## YPtSi$_{3}$ (space group I4mm)
r2SCAN results
calculated E$_{g}$: 0.00 eV

## MgSb$_{2}$ (space group I4$_{1}$22)
r2SCAN results
calculated E$_{g}$: 1.19 eV

## Tl4SnTe3 (space group I4/mcm)
HSE06 results
calculated E$_{g}$: 0.22 eV

## NiCuBe2 (space group Fm-3m)
r2SCAN+rVV10 results
calculated E$_{g}$: 0.00 eV

## YB$_{2}$C$_{2}$ (space group P4/mbm)
r2SCAN results
calculated E$_{g}$: 0.00 eV
expt.: band gap = 0 eV (a metal, no gap)

## ZnGaPS (space group R3m)
HSE06 results
calculated E$_{g}$: 2.78 eV

## LuCu$_{2}$InTe$_{4}$ (space group I$\bar{4}$)
HSE06 results
calculated E$_{g}$: 1.62 eV

## Ra2HfO4 (space group I4/mmm), start: HSE06
G0W0 from HSE06 with spin-orbit coupling results
calculated E$_{g}$: 5.63 eV

## Cu2CdGeSeS3 (space group Cm)
r2SCAN results
calculated E$_{g}$: 0.61 eV

## AlTa2O6 (space group P42/mnm)
r2SCAN+rVV10 results
calculated E$_{g}$: 0.71 eV

## Gd$_{2}$HfO$_{5}$ (space group Cmcm)
HSE06 results
calculated E$_{g}$: 5.43 eV

## CuAlTeSe (space group P2221)
DD-r2SCANH with spin-orbit coupling results
calculated E$_{g}$: 1.58 eV

## uzonite (As$_{4}$S$_{5}$)
HSE06+D3 results
calculated E$_{g}$: 2.37 eV

## RuBe3 (space group P21/c)
r2SCAN results
calculated E$_{g}$: 0.35 eV

## pseudowollastonite-type SrGeO$_{3}$ (space group C2/c)
r2SCAN results
calculated E$_{g}$: 4.13 eV
expt.: band gap = 5.2 eV (optical transmission)

## Tc$_{2}$OsC (space group P$\bar{6}$m2)
PBEsol results
calculated E$_{g}$: 0.00 eV

## BS (space group P$\bar{3}$m1)
HSE06+D3 results
calculated E$_{g}$: 2.83 eV
expt.: BS (rhombohedral layered r-BS, R-3m): band gap = 3.1 eV (powder, 300 K, UV-visible absorption spectroscopy)

## TiNbO$_{4}$ (space group I$\bar{4}$m2)
r2SCAN results
calculated E$_{g}$: 0.00 eV

## Mg$_{4}$Se$_{3}$S (space group R3m)
TASK results
calculated E$_{g}$: 4.37 eV

## LiBiO$_{2}$ (space group C2/c)
r2SCANh results
calculated E$_{g}$: 2.52 eV

## RbSbTeO$_{6}$ (space group Imma)
G0W0 with spin-orbit coupling results
calculated E$_{g}$: 3.60 eV

## CsCl$_{3}$ (space group R$\bar{3}$m)
HSE06+D3 results
calculated E$_{g}$: 4.02 eV

## MgAl3SiP5 (space group P21)
r2SCAN results
calculated E$_{g}$: 1.92 eV

## FeNbO$_{4}$ (space group C2/m)
r2SCAN+U results
calculated E$_{g}$: 2.71 eV
expt.: FeNbO4 (phase not stated): optical gap = 2.05 eV (indirect, photoelectrolysis quantum efficiency)

## Ge$_{2}$O$_{3}$ (space group R$\bar{3}$c)
HSE06 results
calculated E$_{g}$: 3.50 eV

## CuCd2GaTe4 (space group I-4)
DD-r2SCANH with spin-orbit coupling results
calculated E$_{g}$: 1.14 eV

## Pb2SnGeTe4 (space group R3m)
HSE06 results
calculated E$_{g}$: 0.88 eV

## NiPS$_{3}$ (space group C2/m)
HSE06 results
calculated E$_{g}$: 2.94 eV
expt.: optical gap = 1.6 eV (monoclinic)

## Sr$_{2}$AlVO$_{6}$ (space group Fm$\bar{3}$m)
HSE06 results
calculated E$_{g}$: 2.59 eV

## Sr2La3Nb3O14 (space group C2)
r2SCAN results
calculated E$_{g}$: 3.26 eV

## KNbTe$_{2}$ (space group P6$_{3}$/mmc)
r2SCAN+rVV10 results
calculated E$_{g}$: 0.79 eV

## calcium-ferrite-type CaGa$_{2}$O$_{4}$ (space group Pnma)
GW (G0W0 from r2SCAN) results
calculated E$_{g}$: 5.69 eV